compound & symmetry & experiment & functional & result \\
\hline
ZrVN$_2$ & P4/mmm, tetragonal & - & SevenNet-0 (machine-learned potential) & G$_{Hill}$ 71.44 GPa; VRH-averaged elastic modulus E 198.9 GPa; elastic tensor component C$_{11}$ 398.7 GPa; elastic tensor component C$_{12}$ 311.4 GPa; elastic tensor component C$_{13}$ 177.2 GPa; elastic tensor component C$_{33}$ 647.8 GPa \\
perovskite KMgF3 & Pm-3m & shear modulus = 48.8 GPa, C11 = 138 GPa, C12 = 43.6 GPa, C44 = 50 GPa (298 K, ultrasonic pulse superposition) & DFT-PBEsol & G$_{Hill}$ 47.02 GPa; VRH-averaged elastic modulus E 116.2 GPa; elastic tensor component C$_{11}$ 140.5 GPa; elastic tensor component C$_{12}$ 39.60 GPa; elastic tensor component C$_{44}$ 44.85 GPa \\
FeCoNi$_2$ & C2/m, monoclinic & - & MEAM (force field) & G$_{Hill}$ 86.07 GPa; VRH-averaged elastic modulus E 227.0 GPa; isotropic Poisson ratio (VRH) 0.319; longitudinal wave velocity of the polycrystalline aggregate 6.145 km s⁻¹; isotropic aggregate V$_S$ 3.170 km s⁻¹; Θ$_D$ (elastic) 471.6 K \\
YHf$_2$Zr & P$\bar{6}$m2, hexagonal & - & PET-MAD-S 1.6 (machine-learned potential) & G$_{Hill}$ 44.23 GPa; VRH-averaged elastic modulus E 109.8 GPa; elastic tensor component C$_{11}$ 135.6 GPa; elastic tensor component C$_{12}$ 48.37 GPa; elastic tensor component C$_{13}$ 31.31 GPa; elastic tensor component C$_{33}$ 144.0 GPa \\